Calculated properties

At the r²SCAN level, orthorhombic vanadium(II) oxide (VO) (Pmmn, #59) shows a calculated energy gap of 1.57 eV.
According to r²SCAN, 3R-CuRhO2 has a calculated energy gap of 0.99 eV. When it is measured, the optical gap is 1.9 eV (roughly, at an unstated temperature, by diffuse reflectance, on a powder).